DFT results

formula & symmetry & case & theory & result & expt. \\
\hline
tetragonal Al6Cu & #139 & (001) in-plane biaxial strain of -1.5% & r2SCAN meta-GGA & lattice constant a 2.769 angstrom; cell length c 27.22 angstrom; density ρ 3.586 g/cm3; mean nearest-neighbour distance 2.691 angstrom; shortest Cu–neighbor distance in the first coordination shell 2.586 angstrom; longest Cu–X distance (X = first-shell neighbor) 2.769 angstrom & - \\
trigonal Pt4SnS3Se7 & #156 & (0001) in-plane biaxial strain of -2.25% & HSE06+D3 & lattice constant a 3.591 angstrom; cell length c 28.35 angstrom; density ρ 8.120 g/cm3; mean nearest-neighbour distance 2.474 angstrom; shortest Sn–neighbor distance in the first coordination shell 2.638 angstrom; longest Sn–X distance (X = first-shell neighbor) 2.647 angstrom & - \\
Mn6BGe2 & P-62m & +0.5% uniaxial strain along [11-20] & r2SCAN meta-GGA & lattice constant a 6.479 angstrom; cell length c 3.169 angstrom; density ρ 6.985 g/cm3; mean nearest-neighbour distance 2.382 angstrom; shortest B–neighbor distance in the first coordination shell 2.197 angstrom; longest B–X distance (X = first-shell neighbor) 2.197 angstrom & - \\
hexagonal ordered W0.8Mo0.2N & #187 & - & r2SCAN meta-GGA & lattice constant a 2.858 angstrom; cell length c 14.47 angstrom; density ρ 14.62 g/cm3; mean nearest-neighbour distance 2.180 angstrom; shortest N–neighbor distance in the first coordination shell 2.150 angstrom; longest N–X distance (X = first-shell neighbor) 2.234 angstrom & - \\
tetragonal ordered Cd0.5Zn0.5Te & #115 & - & HSE06 hybrid DFT & lattice constant a 4.478 angstrom; cell length c 6.390 angstrom; density ρ 5.612 g/cm3; mean nearest-neighbour distance 2.717 angstrom; shortest Cd–neighbor distance in the first coordination shell 2.823 angstrom; longest Cd–X distance (X = first-shell neighbor) 2.823 angstrom & - \\
orthorhombic bismuth orthoniobate (BiNbO4) & #36 & (001) in-plane biaxial strain of -0.75% & HSE06 hybrid DFT & lattice constant a 3.863 angstrom; b 15.04 angstrom; cell length c 5.695 angstrom; density ρ 7.346 g/cm3; mean nearest-neighbour distance 1.997 angstrom; shortest O–neighbor distance in the first coordination shell 1.830 angstrom & unstrained BiNbO4 (phase not stated): density = 7.297 g/cm³ (from XRD lattice parameters) \\
tetragonal ZnPt6W & #123 & - & r2SCAN meta-GGA & lattice constant a 3.932 angstrom; cell length c 7.810 angstrom; density ρ 19.52 g/cm3; mean nearest-neighbour distance 2.751 angstrom & - \\
MnFe3Se4 & P-42m & - & DFT (PBEsol) & lattice constant a 5.330 angstrom; cell length c 5.297 angstrom; density ρ 5.941 g/cm3; mean nearest-neighbour distance 2.329 angstrom & - \\
Sn6GeSi3 & R3m & - & r2SCAN meta-GGA & lattice constant a 4.339 angstrom; cell length c 53.55 angstrom; density ρ 4.960 g/cm3; mean nearest-neighbour distance 2.609 angstrom; shortest Si–neighbor distance in the first coordination shell 2.408 angstrom; longest Si–X distance (X = first-shell neighbor) 2.641 angstrom & - \\
WCo2Ni & I-4m2 & - & r2SCAN meta-GGA & lattice constant a 3.590 angstrom; cell length c 7.258 angstrom; density ρ 12.80 g/cm3; mean nearest-neighbour distance 2.538 angstrom & - \\
tetragonal SnFeTh2N2As2 & #115 & - & r2SCAN meta-GGA & lattice constant a 4.049 angstrom; cell length c 9.594 angstrom; density ρ 8.619 g/cm3; mean nearest-neighbour distance 2.542 angstrom & - \\
CrMoCN & P3m1 & +2% biaxial strain in the (0001) plane & DFT (PBEsol) & lattice constant a 2.837 angstrom; cell length c 5.351 angstrom; density ρ 7.743 g/cm3; mean nearest-neighbour distance 2.085 angstrom; shortest N–neighbor distance in the first coordination shell 2.068 angstrom; longest N–X distance (X = first-shell neighbor) 2.168 angstrom & - \\
monoclinic Ga7P2As3Sb2 & #8 & at a pressure of 1 GPa & r2SCAN meta-GGA & lattice constant a 28.87 angstrom; b 4.040 angstrom; cell length c 5.699 angstrom; density ρ 5.190 g/cm3; mean nearest-neighbour distance 2.431 angstrom; shortest As–neighbor distance in the first coordination shell 2.441 angstrom & - \\
orthorhombic PtRhMnTa & #47 & parallel spins & DFT (PBEsol) & lattice constant a 3.783 angstrom; b 3.840 angstrom; cell length c 3.906 angstrom; density ρ 15.62 g/cm3; mean nearest-neighbour distance 2.695 angstrom & - \\
orthorhombic indium(II) sulfide (InS) & #58 & -3% [100] uniaxial strain & HSE06 hybrid DFT & lattice constant a 4.735 angstrom; b 10.61 angstrom; cell length c 3.967 angstrom; density ρ 4.894 g/cm3; mean nearest-neighbour distance 2.516 angstrom; shortest In–neighbor distance in the first coordination shell 2.516 angstrom & InS (Pnnm): a = 4.443, b = 10.642, c = 3.94 Å (diffraction, on the paper's own axes); unstrained InS (orthorhombic, Pnnm): density = 5.2 g/cm³ (298 K) \\
orthorhombic Al5CuAg2 & #65 & - & r2SCAN meta-GGA & lattice constant a 5.563 angstrom; b 15.85 angstrom; cell length c 2.835 angstrom; density ρ 5.505 g/cm3; mean nearest-neighbour distance 2.744 angstrom; shortest Al–neighbor distance in the first coordination shell 2.727 angstrom & - \\
rhombohedral BiCaF6 & #148 & - & DFT (PBEsol) & lattice constant a 5.923 angstrom; cell length c 15.20 angstrom; density ρ 3.916 g/cm3; mean nearest-neighbour distance 2.147 angstrom & - \\
tetragonal RhV7 & #139 & - & r2SCAN meta-GGA & lattice constant a 4.209 angstrom; cell length c 11.93 angstrom; density ρ 7.217 g/cm3; mean nearest-neighbour distance 2.549 angstrom & - \\
triclinic CsGeTaS5 & #2 & - & r2SCAN meta-GGA & lattice constant a 7.085 angstrom; b 7.475 angstrom; cell length c 9.420 angstrom; density ρ 4.128 g/cm3; mean nearest-neighbour distance 2.417 angstrom; shortest Ta–neighbor distance in the first coordination shell 2.311 angstrom & a = 7.012, b = 7.202, c = 9.267 Å (cell quoted from ICSD entry 417875, on the paper's own axes), density = 4.363 g/cm³ (triclinic, calculated from X-ray cell) \\
tetragonal PdMoNb6 & #139 & - & r2SCAN meta-GGA & lattice constant a 4.596 angstrom; cell length c 13.10 angstrom; density ρ 9.121 g/cm3; mean nearest-neighbour distance 2.811 angstrom; shortest Pd–neighbor distance in the first coordination shell 2.810 angstrom; longest Pd–X distance (X = first-shell neighbor) 2.810 angstrom & - \\
rosiaite-type lead metaantimonate & - & at a pressure of 7.5 GPa & DFT (PBEsol) & lattice constant a 5.288 angstrom; cell length c 5.084 angstrom; density ρ 7.373 g/cm3; mean nearest-neighbour distance 2.045 angstrom & PbSb2O6 (hexagonal, P-31m) at ambient pressure: a = 5.298, c = 5.375 Å (X-ray diffraction) \\
orthorhombic SnClI & #62 & -0.5% [010] uniaxial strain & r²SCAN+rVV10 & lattice constant a 8.541 angstrom; b 4.362 angstrom; cell length c 10.19 angstrom; density ρ 4.920 g/cm3; mean nearest-neighbour distance 2.772 angstrom; shortest Sn–neighbor distance in the first coordination shell 2.620 angstrom & SnClI (Pnma): a = 8.42, b = 4.43, c = 10.04 Å (X-ray diffraction, on the paper's own axes) \\
K2SI3Br3 & Fmm2 & +1.6% biaxial strain in the (001) plane & HSE06 hybrid DFT & lattice constant a 10.89 angstrom; b 11.17 angstrom; cell length c 10.78 angstrom; density ρ 3.702 g/cm3; mean nearest-neighbour distance 2.852 angstrom; shortest I–neighbor distance in the first coordination shell 2.648 angstrom & - \\
tetragonal NbCsRb2O4 & #121 & - & DFT (PBEsol) & lattice constant a 6.149 angstrom; cell length c 10.35 angstrom; density ρ 3.910 g/cm3; mean nearest-neighbour distance 2.222 angstrom; shortest Cs–neighbor distance in the first coordination shell 3.007 angstrom; longest Cs–X distance (X = first-shell neighbor) 3.007 angstrom & - \\